Calculated properties

Li$_4$PCl (R-3m) (under biaxial strain of -3% in the (0001) plane) was studied in PET-OMat-S (machine-learned potential), where its volume equals 17.4 Å³ per atom.
La2GaAlO6 (C2/m) (+1% biaxial strain in the (001) plane) was studied in SevenNet-0 (machine-learned potential), where its volume equals 11.8 Å³ per atom.
In$_3$GaTe$_2$Se$_2$ (F222) was studied in r²SCAN, where its volume equals 30.0 Å³ per atom.
Within GFN1-xTB (tight binding), ZB indium phosphide (-1% strain applied along the [111] axis) is found to have a volume of 26.5 Å³ per atom. As measured, unstrained InP (F-43m) has a volume of 25.27 Å³/atom (diffraction).
Within GFN1-xTB (tight binding), kochkarite (PbBi$_4$Te$_7$) (under biaxial strain of -1.5% in the (0001) plane) is found to have a volume of 30.0 Å³ per atom.
HfTi$_3$O$_8$ (hafnium titanium oxide) (Cm) (under biaxial strain of -1% in the (100) plane) was studied in GFN1-xTB (tight binding), where its volume equals 11.2 Å³ per atom.
Sn2S3Se (P3m1) was studied in PBE+D3(BJ), where its volume equals 23.4 Å³ per atom.
Mo2S3Se (P3m1) (+1.5% biaxial strain in the (0001) plane) was studied in PET-OMAD-S+D3(BJ) (machine-learned potential), where its volume equals 17.2 Å³ per atom.